With PET-OMat-S (machine-learned potential), we obtain for Al3GaP4 (space group P-43m) (-0.8% biaxial strain in the (111) plane) a V/N of 20.6 Å³ per atom.
With CHGNet 0.3.0+D3(BJ) (machine-learned potential), we obtain for Zr11VO24 (space group Pmm2) a V/N of 11.4 Å³ per atom.
Calculations on cadmium chloride (CdCl2) (space group No. 166) with rVV10 yield a V/N of 25.3 Å³ per atom. Experiment gives CdCl2 (R-3m) a volume of 24.94 Å³/atom (diffraction).
Calculations on Pb2ZrGeO6 (space group No. 38) ((100) in-plane biaxial strain of -1.2%) with revPBE yield a V/N of 14.3 Å³ per atom.